DFT results

| compound | symmetry | case | theory | remark | effective mass of electrons [m0] | measured |
|---|---|---|---|---|---|---|
| trigonal CuBiAsCl | P3m1 | - | PBE+D3(BJ) | - | 0.42 | - |
| beta-SnSe | - | +1.5% biaxial strain in the (010) plane, other dimensions held | LAK | doubtful | 0.22 | - |
| trigonal Zn₂SeTe | P3m1 | +2% biaxial strain in the (10-10) plane | PBE | doubtful: the gap is so narrow that the bands may be inverted | 0.07 | - |
| AlB3N2P2 | Pmm2 | - | PBEsol | - | 0.50 | - |
| MgSnO2 | P4/nmm | - | PBE+D3(BJ) | doubtful | 0.54 | - |
| cubic CsPbF₃ | Pm3̄m | on the lattice of CsCaF3 | PBE | - | 0.34 | - |
| triclinic Cd₄S₂TeSe | P1 | - | LDA | - | 0.06 | - |
| trigonal Al₂PAs | P3m1 | +1% uniaxial strain along [0001] | LDA | - | 0.32 | - |
| cubic Cu₂O | Pn3̄m | +4.5% shear strain between [001] and [110] | PBE | - | 0.97 | unstrained Cu2O (cuprite, Pn-3m): electron mass 0.99 m_e |
| monoclinic Al₃B₅N₈ | Cm | -2% uniaxial strain along [100] | GLLB-SC | - | 0.43 | - |
| HgMg7Te8 | Pm | - | r²SCAN | - | 0.20 | - |
| orthorhombic CsBaI₃ | Pnma | -0.75% uniaxial strain along [001] | PBEsol | - | 0.93 | - |
| orthorhombic Mg₂Zn₃O₅ | Imm2 | +3% biaxial strain in the (010) plane, other dimensions held | r²SCAN | - | 0.26 | - |
| rhombohedral InAl₄P₅ | R3m | +1% uniaxial strain along [0001], other dimensions held | PBEsol | - | 0.33 | - |
| GeZrO4 | Cmmm | - | r²SCAN | - | 0.40 | - |
| monoclinic MgCd₂Se₃ | P2₁ | +1% uniaxial strain along [010] | r²SCAN | - | 0.15 | - |
| monoclinic ZrTi₃O₈ | Cm | at 10 GPa | GFN1-xTB (tight binding) | doubtful | 2.63 | - |
| rhombohedral Mg₂Cd₃Te₅ | R3m | - | r²SCAN | - | 0.13 | - |
| orthorhombic SrH₂ | - | - | PBEsol+D3(BJ) | - | 0.60 | - |
| monoclinic ZrSn₃O₈ | P2 | - | LDA+U | - | 0.29 | - |
| MoSTe | - | sheet, +1% uniaxial strain along a shortest lattice vector | r²SCAN | - | 0.59 | - |
| Mg2CdHg2Te5 | I-4m2 | -3% biaxial strain in the (110) plane | LDA | - | 0.06 | - |
| monoclinic MgVAsO₆ | Cm | at 4.5 GPa | GLLB-SC | doubtful | 4.63 | - |
| rhombohedral BiAlO₃ | R3̄c | - | PBE | - | 0.44 | - |
| hexagonal SiP₂O₇ | P6₃/m | +2% biaxial strain in the (0001) plane, other dimensions held | LDA | - | 0.68 | - |
| PtP2SnSe6 | C2 | - | rev-vdW-DF2 | - | 0.54 | - |
| tetragonal BaPbHf₂O₆ | P4/mmm | - | PBEsol | doubtful | 0.84 | - |
| Li2MgSi2O6 | R-3 | at 6 GPa | PBE+D3 | - | 0.50 | - |
| tetragonal LiSb₂NbO₆ | P4mm | - | r2SCAN+rVV10 | - | 0.58 | - |
| monoclinic RbSO₂F | P2₁/m | -1% biaxial strain in the (001) plane | PBEsol | doubtful: the result may have an error that comes from the set-up or the analysis | 1.61 | - |
| Zn2STe | P3m1 | +1.12% shear strain between [1-100] and [11-20] | RPBE+D3 | - | 0.13 | - |
| orthorhombic Ga₂AlP₃ | C222 | +3% biaxial strain in the (010) plane, other dimensions held | PBE | doubtful | 0.19 | - |